First-principles data

## intermetallic Fe3Co4Pd (space group Pm), +0.75% equibiaxial strain in (001)
EAM (force field) results
strain energy: 0.532 meV/atom
mean in-plane normal stress in the tension-positive convention: 0.981 GPa

## alpha-CdUO4
revTPSS results
theoretical E_gap: 2.00 eV

## Cu5In2 (space group Cccm)
HSE06 results
electronic density of states near the Fermi level (within about 0.4 eV): 0.248 states/eV per atom

## Bi2OS2 (space group P4/nmm), at 2 GPa
HSE06+D3(BJ) results
theoretical minimum direct energy gap: 1.285 eV
experimental value: Bi2OS2 (P4/nmm): optical gap 0.99 eV (from a Tauc plot that assumes a direct transition, at an unstated temperature, by diffuse reflectance, on a powder)

## intermetallic Cd3In (space group Pm-3m), +2.4% equibiaxial strain in (001)
r2SCAN results
remark: without LO-TO splitting
highest phonon wavenumber at q = 0 (without LO–TO splitting): 112 cm-1

## Pb7STe6 (space group C2/m), -0.5% biaxial strain in the (001) plane
r2SCAN results
largest S–ligand distance in the first coordination shell: 3.063 Å
εzz (z normal to the (001) plane): 0.358 %

## silver pyrosilicate (space group P2/c), ε_[010] = +3%, uniaxial
r2SCAN0 results
theoretical minimum direct energy gap: 2.723 eV
median of the energy distribution of optical transitions: 8.705 eV

## In2Cu2BiSb (space group P-4m2), at 4 GPa
HSE06 results
remark: doubtful: the k-mesh, or the interpolation on it, may be too coarse
electronic density of states near the Fermi level (within about 0.2 eV): 0.362 states/eV per atom

## ReHf2S5Te (space group Cm)
TM results
remark: doubtful: the average over energy may be far from the value at the Fermi level itself, and can even change the other way
electronic density of states near the Fermi level (within about 0.2 eV): 0.412 states/eV per atom

## Y2AsSb (space group P3m1), pressure: 1.5 GPa
r2SCAN results
cell volume per atom: 27.1 Å³/atom

## francium hafnium fluoride Fr2HfF6 (space group P-3m1)
HSE06 results
theoretical E_gap: 8.87 eV

## Pd8Li (space group I4/mmm), on the lattice of Pd8Cu
PBEsol+SOC results
theoretical E_gap: 0.00 eV

## tin tantalum selenide SnTaSe4 (space group C2/m)
rev-vdW-DF2 results
enthalpy of formation: -0.54 eV per atom

## yttrium manganese ruthenium germanide YMnRuGe2 (space group I-4m2)
PBEsol+DMFT results
maximum long-time d-shell magnetic moment in the paramagnetic phase: 2.755 μB
max. d-shell μ_inst: 3.092 μB

## Sr2GeO2Te2 (space group C2/m), pressure: 1.5 GPa
r2SCAN results
theoretical E_gap: 0.88 eV

## NiSiP2 (space group P-4m2)
LDA results
theoretical E_gap: 0.00 eV

## Ni2In (space group Cmcm), -1.5% uniaxial strain along [100]
PBEsol results
cell volume per atom: 13.3 Å³/atom
experimental value: unstrained Ni2In (P63/mmc): volume 12.97 Å³/atom (diffraction)

## intermetallic Ca2HfNb3Ir4 (space group C222)
r2SCAN results
electronic density of states near the Fermi level (within about 0.2 eV): 0.360 states/eV per atom

## sodium lithium scandium sulfide NaLiSc2S4 (space group P3m1), -3% equibiaxial strain in (0001)
r2SCAN results
mh* (harmonic average over directions): 0.510 m₀
strain energy: 17.75 meV/atom
mean in-plane normal stress in the tension-positive convention: -5.121 GPa

## C16H11BrO (space group P2_1/c), pressure: 2 GPa
DD-r2SCANH results
theoretical E_gap: 3.43 eV

## Pb2BO3Br (space group P321)
PBEsol results
low-frequency dielectric constant: 12.8

## MgY2Ni4Si3 (space group P-4m2), +1.5% biaxial strain in the (110) plane
r2SCAN results
cell volume per atom: 15.6 Å³/atom

## intermetallic CoPd5 (space group R32), -2% equibiaxial strain in (0001)
SevenNet-0 (machine-learned potential) results
cell volume per atom: 14.5 Å³/atom

## Cd2ZnSe2Te (space group P3m1)
HSEsol results
absorption edge at α = 10 μm⁻¹: 2.891 eV
reflectance (589 nm): 22.39 %
589 nm refractive index: 2.780
optical constant k at λ = 589 nm: 0.197
193 nm refractive index: 1.694
optical constant k at λ = 193 nm: 1.938

## C7Br9N (space group Fdd2)
rVV10 results
enthalpy of formation: 0.04 eV per atom

## lithium nitride (space group P6/mmm)
PBEsol results
remark: doubtful
low-frequency dielectric constant: 11.0
experimental value: static permittivity 6 (along c, infrared reflectivity)

## HgGaTe2 (space group I4/mcm)
PBEsol results
enthalpy of formation: -0.11 eV per atom

## vanadium molybdenum silicide VMoSi (space group Pnma)
r2SCAN results
density ρ: 6.810 g/cm3
average nearest-neighbour interatomic distance: 2.460 Å
cell length a: 6.532 Å
b-axis lattice constant: 3.262 Å
lattice parameter c: 8.010 Å
average distance from the V site to its 9 nearest neighbors: 2.725 Å

## Ag2GeSiTe4 (space group Ama2)
OFR2 results
remark: doubtful: it includes the strain energy of another functional's geometry
relative energy vs. Fmm2 ordering: 38.25 meV/atom

## C7H7BrN2O (space group P-1)
r2SCAN+D3(BJ) results
enthalpy of formation: -0.26 eV per atom

## Rb2CuCrI6 (space group P-3m1)
HSE06 results
cell volume per atom: 39.0 Å³/atom

## Ga4In3BSb8 (space group P3m1), ε_[11-20] = -1.2%, uniaxial
r2SCAN results
strain energy: 0.922 meV/atom
applied uniaxial stress (σ > 0 for tension): -0.873 GPa